According to PBE, CdZn3O4 [Pm] (-3% biaxial strain in the (001) plane) (remark: doubtful: the gap is so narrow that the bands may be inverted) has an electron band mass of 0.08 m₀.

According to PET-OMat-S+D3(BJ) (machine-learned potential), BiSbTe3 [#160] (R3m configuration, 33% heteroatomic pairs) has a relative energy E_rel (reference: P21/m ordering) of 2.258 meV per atom.

At the GFN1-xTB (tight binding) level, Mo3TiS8 [#187] ((0001) in-plane biaxial strain of -3%, no out-of-plane cell relaxation) (remark: doubtful: it relaxed to a cell whose proportions differ from the given one's by over 8%) shows a strain energy per atom of 20.03 meV per atom and a half-trace of the in-plane stress tensor (compression negative) of -6.443 GPa.

At the LDA level, BiBe2I [#156] (remark: doubtful) shows a min. optical phonon freq. at Γ (imag. as negative) of 34.94 cm^-1.

According to PBEsol, ZrOTe [#119] has a DOS near EF (about ±0.2 eV) of 0.192 states/eV per atom.

At the PBE level, SnCuO2 [#107] shows a calculated VBM–CBM gap of 0.00 eV.

At the PBE level, NaWO3 [Pm-3m] shows a calculated VBM–CBM gap of 0.00 eV.

At the PBE+U level, Cs4CaMn3F12 [R-3m] shows a largest local magnetic moment (spin contribution) of 4.670 μB.

According to PBEsol, a sheet of InGaSe2 (+1.2% biaxial strain in its plane) has a strain energy per atom of 2.000 meV per atom and an average in-plane stress σ2D (+ tensile, − compressive) of 0.894 N/m.

At the PET-OMAD-S (machine-learned potential) level, niobium(V) oxide (Nb2O5) [#65] shows an average volume per atom of 13.8 Å³ per atom. In the lab, Nb2O5 (C2/c) shows a volume of 11.91 Å³/atom (diffraction).

According to PET-OMAD-S (machine-learned potential), alpha-lead(II) fluoride (biaxially strained by +1.2% in the (001) plane) has a strain energy per atom of 1.064 meV per atom and a half-trace of the in-plane stress tensor (compression negative) of 0.890 GPa.

According to PET-OMat-S (machine-learned potential), GaInPAs [#156] (-3% uniaxial deformation along [0001], cell otherwise fixed) has a min. optical phonon freq. at Γ (imag. as negative) of 46.31 cm^-1.

At the PBEsol level, AlGaO3 [#8] (uniaxial strain ε = -2% along [001]) shows a calculated VBM–CBM gap of 3.17 eV. Experiment gives AlGaO3 (alloy, R-3c) a band gap of 6.45 eV (film, XPS energy-loss onset).

According to PET-MAD-S 1.6 (machine-learned potential), magnesium metavanadate (MgV2O6) [#12] (uniaxial strain ε = +0.8% along [100]) has an average volume per atom of 13.3 Å³ per atom. In experiments on unstrained MgV2O6 (C2/m), the volume is 11.28 Å³/atom (diffraction).

At the rigid-ion Morse (force field) level, Li8GeO6 [P63cm] (+3% uniaxial strain along [1-100]) shows an average volume per atom of 9.7 Å³ per atom. Experimentally, unstrained Li8GeO6 (P63cm) has a volume of 9.37 Å³/atom (diffraction).

At the r2SCAN level, vacancy-ordered double perovskite Rb2SnCl6 [Fm-3m] shows an average volume per atom of 29.2 Å³ per atom. Experimentally, it has a volume of 28.94 Å³/atom (diffraction).